DFT results

Q: What does MACE-MPA-0 (machine-learned potential) give for monoclinic NbTiCN in Cm?
A: The ΔHf is -1.1 eV per atom.

Q: What does HSE give for Cs2Pb2Cl3Br3 in P-4m2 (+1% biaxial strain in the (001) plane)?
A: The calculated Eg (direct) is 2.763 eV.
In the lab, unstrained CsPbBr1.5Cl1.5 (alloy, Pnma) shows a band gap of 2.6 eV (diffuse reflectance).

Q: What does GGA-PBEsol give for tetragonal Cs2PbSnF6 in P4/mmm?
A: The mean atomic volume is 22 Å^3/atom.

Task: estimate the PBE+U result for Eu3CdNb2O9 in P-3m1.
Answer: unit-cell edge length a 5.821 Å and length of lattice vector c 7.495 Å